First-principles data

At the r2SCAN level, GaAl6As5P2 (R3m) shows a cell volume per atom of 22.2 Å³/atom.
At the HSE06 level, trigonal AuGeSb (P3m1, trigonal) shows a cell volume per atom of 21.8 Å³/atom.
At the r2SCAN+rVV10 level, orthorhombic La$_2$SeO$_5$ (Aem2, orthorhombic) shows a cell volume per atom of 16.5 Å³/atom.
At the r2SCAN level, rhombohedral ordered Hg$_{0.25}$Zn$_{0.75}$Se$_{0.25}$Te$_{0.75}$ (R3m, rhombohedral) shows a cell volume per atom of 28.7 Å³/atom.
At the r2SCAN+D3(BJ)-ATM level, Rb2MgCl4 (I4/mmm) shows a cell volume per atom of 28.4 Å³/atom.
According to MACE-MPA-0 (machine-learned potential), monoclinic ordered LiGa$_{0.5}$Al$_{0.5}$SeS (C2, monoclinic) has a cell volume per atom of 21.7 Å³/atom.
According to r2SCAN, CuAu2In (P4/mmm) has a cell volume per atom of 17.0 Å³/atom.
According to HSE06, tetragonal BaRuNiAs$_2$ (I$\bar{4}$m2, tetragonal) has a cell volume per atom of 20.2 Å³/atom.
At the mBEEF level, orthorhombic ordered Sn$_{1.5}$Si$_{1.5}$Pb (Amm2, orthorhombic) shows a cell volume per atom of 30.1 Å³/atom.
At the LDA level, cubic LiMgN (F$\bar{4}$3m, cubic) shows a cell volume per atom of 9.9 Å³/atom.
At the PBEsol level, Mg3ZnO4 (Pm-3m) shows a cell volume per atom of 9.5 Å³/atom.
At the SG4 level, tetragonal NbSe$_4$ (P4/mcc, tetragonal) shows a cell volume per atom of 21.8 Å³/atom.
According to MACE-MPA-0 (machine-learned potential), CaGaPO (P3m1) has a cell volume per atom of 17.5 Å³/atom.
At the r2SCAN level, orthorhombic Ca$_2$SnSb$_2$ (Immm, orthorhombic) shows a cell volume per atom of 29.5 Å³/atom.
At the r2SCAN+D3(BJ) level, rhombohedral ordered ScSi$_{0.5}$Ge$_{0.5}$Se$_3$ (R3, rhombohedral) (biaxial ε$_∥$ = -1.5%, (0001) plane) shows a cell volume per atom of 24.0 Å³/atom.
According to PBEsol, stannite Ag$_2$CoSnS$_4$ (biaxial ε$_∥$ = -1.6%, (100) plane) has a cell volume per atom of 21.2 Å³/atom.
According to r2SCAN, CaWO4 (I41/a) (at 3 GPa) has a cell volume per atom of 12.6 Å³/atom. Measurements on CaWO4 (I41/a) at ambient pressure find a volume of 13.03 Å³/atom (diffraction).
According to AM05, orthorhombic WPd$_2$ (Immm, orthorhombic) has a cell volume per atom of 14.4 Å³/atom.
At the PBEsol level, trigonal LaZrPd$_2$Sb$_2$ (P$\bar{3}$m1, trigonal) shows a cell volume per atom of 21.9 Å³/atom.
At the PBEsol level, tetragonal Au$_4$In$_3$ (I4/mmm, tetragonal) shows a cell volume per atom of 19.6 Å³/atom.
At the GAM level, tetragonal LiAgIn$_2$S$_4$ (I$\bar{4}$, tetragonal) shows a cell volume per atom of 25.1 Å³/atom.
At the rVV10 level, rhombohedral InSb$_3$SeTe$_5$ (R3m, rhombohedral) shows a cell volume per atom of 32.7 Å³/atom.
At the PET-OMat-S (machine-learned potential) level, monoclinic RbKCaSnO$_4$ (P2/m, monoclinic) shows a cell volume per atom of 16.0 Å³/atom.
According to HSE06, tetragonal V$_3$Ag$_2$ (I4/mmm, tetragonal) has a cell volume per atom of 15.0 Å³/atom.
According to HSE12s, cubic TaNiSi (F$\bar{4}$3m, cubic) (under 15 GPa pressure) has a cell volume per atom of 13.8 Å³/atom.
At the GFN1-xTB (tight binding) level, HfIn3N4 (Pm-3m) shows a cell volume per atom of 14.6 Å³/atom.
At the SevenNet-0+D3(BJ) (machine-learned potential) level, downeyite (SeO$_2$) shows a cell volume per atom of 14.7 Å³/atom. Experimentally, it has a volume of 14.75 Å³/atom (286 K, diffraction).
At the SG4 level, tetragonal CdSb$_2$ (I4$_1$22, tetragonal) shows a cell volume per atom of 30.2 Å³/atom.
At the PBEsol level, orthorhombic ordered K$_{0.5}$Na$_{0.5}$Mg$_{0.25}$Zn$_{0.75}$P (Fmm2, orthorhombic) shows a cell volume per atom of 21.1 Å³/atom.
According to CAM-B3LYP, orthorhombic GeO$_2$ (Ima2, orthorhombic) has a cell volume per atom of 20.1 Å³/atom. As measured, GeO2 (P42/mnm) has a volume of 9.26 Å³/atom (diffraction).
At the SevenNet-l3i5 (machine-learned potential) level, rhombohedral NaN$_3$ (R$\bar{3}$m, rhombohedral) shows a cell volume per atom of 15.2 Å³/atom.
At the PBEsol level, tetragonal Ca$_2$In (I4/mmm, tetragonal) shows a cell volume per atom of 31.9 Å³/atom. Experiment gives Ca2In (Pnma) a volume of 32.53 Å³/atom (diffraction).